Computed values

Task: estimate the r²SCAN result for CaCo₄N₄ [I4/m].
Answer: average volume per atom 9.9 Å³/atom

Q: What does r2SCAN+rVV10 give for Ti3Cu3Sb4 [P21/c] (remark: the magnetic order is undecided)?
A: The largest site-resolved magnetic moment is 0.26 μ_B, the magnetic polarization J is 0.00 T, the absolute value of the spin polarization at EF is 0.00 % and the E(lowest non-FM order) − E(FM) is -1 meV per magnetic atom.

Task: estimate the r2SCAN+rVV10 result for GaTiAsO6 [P21/c].
Answer: formation energy -2.26 eV per atom

Task: estimate the r2SCAN+rVV10 result for HgReO₃ [P4/nmm].
Answer: formation energy -1.35 eV per atom

Task: estimate the r2SCAN+rVV10 result for FeInIrS₅ [P2/m].
Answer: largest site-resolved magnetic moment 3.40 μ_B, magnetic polarization J 0.00 T and E(lowest non-FM order) − E(FM) -280 meV per magnetic atom

Task: estimate the r2SCAN+U+rVV10 result for AlTiSe₃ [P2₁2₁2₁].
Answer: density ρ 4.59 g/cc and E_hull (compound itself excluded from the hull) 7 meV/atom

Task: estimate the r²SCAN result for Sr₂Mo₂O₅ [Pbam] (remark: the magnetic order is undecided).
Answer: net spin moment 0.05 μB per atom

Task: estimate the r²SCAN result for ThFe₂ (101̄2) [P6₃/mmc].
Answer: work function Φ 3.00 eV

Task: estimate the r²SCAN result for Ni₂NbSn [Cmcm] (non-spin-polarized).
Answer: average volume per atom 15.3 Å³/atom
In experiments on Ni2NbSn (Fm-3m), the volume is 14.74 Å³/atom (diffraction).

Q: What does r2SCAN+U give for CuCoInO₄ [Imma]?
A: The largest site-resolved magnetic moment is 0.66 μ_B, the magnetic polarization J is 0.00 T and the E(lowest non-FM order) − E(FM) is -9 meV per magnetic atom.

Q: What does r²SCAN give for HoCu4Au [F-43m]?
A: The formation energy is -0.37 eV per atom.

Q: What does r2SCAN+rVV10 give for ScAlMo₂Sb₂O₁₂ [Cmmm]?
A: The largest site-resolved magnetic moment is 0.47 μ_B, the magnetic polarization J is 0.00 T and the E(lowest non-FM order) − E(FM) is -34.8 meV per magnetic atom.

Q: What does r²SCAN give for CuNbO₄ [P2₁/c]?
A: The formation energy is -1.80 eV per atom.

Q: What does the learned potential PET-MAD, at its own relaxed structure and not DFT's give for Pt₂P [Fm3̄m]?
A: The MLIP-relaxed volume is 15.59 Å³/atom, the MLIP formation energy (MLIP-relaxed structures) is -0.254 eV per atom and the ML-potential decomposition energy (negative if stable, all structures relaxed with the same potential) is 224 meV/atom.

Q: What does r²SCAN give for HfMn2C2 [P63/mmc]?
A: The average volume per atom is 11.3 Å³/atom.

Task: estimate the diffusion Monte Carlo on cohesion (with LDA's fixed nodes, against r2SCAN) result for SrHI [P4/nmm].
Answer: ΔE_coh (DMC − DFT) 0.05 eV per atom

Q: What does PBEsol+DMFT at 600 K with a fixed double counting, paramagnetic give for Ti2Nb3Fe10Sn5 [Immm] (double counting: fixed, bands: pbesol, kelvin: 600)?
A: The Eg (DMFT, paramagnetic) is 0.0 eV, the mass enhancement m*/m from DFT+DMFT is 2.30, the DMFT Sommerfeld coefficient per mole of formula units is 134.2 mJ/(mol K²), the largest long-lived local moment of the paramagnet along a single axis from dynamical mean-field theory is 0.70 μ_B and the max. local √⟨m_z²⟩ (DMFT) is 1.85 μ_B.

Q: What does r2SCAN+U give for SrLaFeMoO₆ [P2₁]?
A: The largest site-resolved magnetic moment is 3.93 μ_B, the magnetic polarization J is 0.00 T and the E(lowest non-FM order) − E(FM) is -132 meV per magnetic atom.

Q: What does r²SCAN give for YRu(BO₃)₂ [R3̄]?
A: The formation energy is -2.52 eV per atom.

Q: What does r²SCAN give for Li2CdGe [P4/nmm]?
A: The net spin moment is 0.00 μB per atom.

Task: estimate the r2SCAN+rVV10 result for strontium subnitride (0001) [R3̄m].
Answer: work function Φ 3.39 eV

Task: estimate the r²SCAN result for ZrNbO₄ [C2/m].
Answer: shear elastic modulus 94 GPa and Young's modulus (Y) 240 GPa

Task: estimate the r²SCAN result for LuYMnAl₃ [P6₃mc].
Answer: density ρ 5.67 g/cc, E_hull (compound itself excluded from the hull) 5 meV/atom, cohesive energy 4.24 eV per atom and DOS at EF 0.56 per eV per atom

Q: What does r2SCAN+rVV10 give for Ac₃BiS₃ [R3c]?
A: The formation energy is -2.13 eV per atom.

Task: estimate the r2SCAN+U result for CuCoF₃ [P1̄].
Answer: average volume per atom 11.7 Å³/atom

Task: estimate the r²SCAN result for CaNi₂ (101̄1) [P6/mmm] (non-spin-polarized).
Answer: E_surf 1.28 J m-2

Q: What does r2SCAN+rVV10 give for TiTa₂O₇ [P2₁/c]?
A: The average volume per atom is 11.3 Å³/atom.

Q: What does r²SCAN give for La₂AlO₄ [P2₁/c]?
A: The average volume per atom is 14.7 Å³/atom.

Q: What does r²SCAN give for Y₈MnFe₄Sc₂GaO₂₄ [I4₁]?
A: The altermagnetic (AM) stabilisation energy ΔE = min(E_non-AM) − min(EAM) is -1.6 meV per magnetic atom.

Q: What does r²SCAN give for Ba₂PdMoTe₄ [P1̄]?
A: The average volume per atom is 33.4 Å³/atom.

Task: estimate the r2SCAN+U result for LaNi2NO5 [P-1] (remark: the magnetic order is undecided).
Answer: largest site-resolved magnetic moment 1.67 μ_B, magnetic polarization J 0.00 T, absolute value of the spin polarization at EF 0.00 % and E(lowest non-FM order) − E(FM) -15 meV per magnetic atom

Q: What does r2SCAN+U give for MnFeF₅ [Pmma]?
A: The bulk modulus B0 is 88 GPa.